[DFT (LDA)] 2H-SiC in P63mc, hexagonal: volume = 10.2 Å^3/atom; vs experimental value: volume = 10.34 Å³/atom (diffraction)
[DFT-PBE] ordered Hf0.25Ti0.25Zr0.5S2 in I-42m, tetragonal: volume = 20.5 Å^3/atom
[DFT-PBEsol] PdAu4 in C2/m, +1.5% biaxial strain in the (010) plane: volume = 16.6 Å^3/atom
[DFT-PBE] Co3Pt2Cu2 in I4/mmm: volume = 12.7 Å^3/atom
[DFT-PBE] Ti4CN3 in Cmmm, orthorhombic: volume = 9.7 Å^3/atom
[DFT-r2SCAN] ThGa in Pnma, orthorhombic: volume = 25.7 Å^3/atom; vs experimental value: volume = 25.58 Å³/atom (diffraction)
[SevenNet-0 (machine-learned potential)] Ca2InTaO6 in P4/mmm, tetragonal: volume = 13.7 Å^3/atom
[SevenNet-0 (machine-learned potential)] Cu2Se in Pn-3m: volume = 24.4 Å^3/atom; vs experimental value: Cu2Se (F-43m): volume = 16.60 Å³/atom (diffraction)
[PBEsol+D3(BJ)] alpha-LiAlO2 in R-3m, rhombohedral, under uniaxial strain of +1% in the [0001] direction: volume = 8.0 Å^3/atom; vs experimental value: unstrained LiAlO2 (P41212): volume = 10.43 Å³/atom (345 K, diffraction)
[PET-OMat-S (machine-learned potential)] TiNb3CN3 in P4/mmm, +2% biaxial strain in the (001) plane: volume = 11.2 Å^3/atom
[DFT-r2SCAN] ordered Ge0.5Sn2.5N4 in I-4, tetragonal: volume = 14.3 Å^3/atom
[DFT-PBEsol] TiW3C2N2 in P3m1, trigonal: volume = 10.1 Å^3/atom
[GFN1-xTB (tight binding)] RuCo2NiSi8 in R3m: volume = 14.6 Å^3/atom
[DFT-PBE] TaMoN in P4/nmm, tetragonal, under uniaxial strain of -0.8% in the [100] direction: volume = 12.5 Å^3/atom; vs experimental value: unstrained TaMoN (P4/nmm): volume = 12.34 Å³/atom (diffraction)
[PET-MAD-S 1.6 (machine-learned potential)] Li2FCl in P4/mmm: volume = 12.9 Å^3/atom
[PET-OMat-S (machine-learned potential)] LiNbO3-type LiTaO3, (0001)-plane biaxial strain: +3.6%: volume = 11.4 Å^3/atom; vs experimental value: unstrained LiTaO3 (R3c): volume = 10.57 Å³/atom (293 K, diffraction)
[MACE-MPA-0 (machine-learned potential)] wurtzite MgTe, under uniaxial strain of +0.8% in the [0001] direction: volume = 34.6 Å^3/atom; vs experimental value: unstrained MgTe (P63mc): volume = 33.00 Å³/atom (diffraction)
[MACE-MPA-0 (machine-learned potential)] Pd2Ni6GeSi7 in Pm, -2.25% uniaxial strain along [010]: volume = 12.9 Å^3/atom
[optB88-vdW] Sn2ZnSe3 in I4/mmm: volume = 26.0 Å^3/atom
[DFT-r2SCAN] CaIn2Si2 in P4mm, +1% biaxial strain in the (001) plane: volume = 28.3 Å^3/atom
[DFT-PBEsol] PbZnSe2 in P3m1, trigonal: volume = 23.0 Å^3/atom
[revPBE+D3(BJ)] wurtzite InSb in P63mc: volume = 34.8 Å^3/atom; vs experimental value: InSb (F-43m): volume = 33.98 Å³/atom (diffraction)
[MACE-MPA-0 (machine-learned potential)] Pb3Hg2Te5 in C2/m, monoclinic, (100)-plane biaxial strain: +2.4%: volume = 33.5 Å^3/atom
[PET-OMat-S (machine-learned potential)] FeCo2Si6 in P-3m1, trigonal, under uniaxial strain of +1% in the [0001] direction: volume = 13.0 Å^3/atom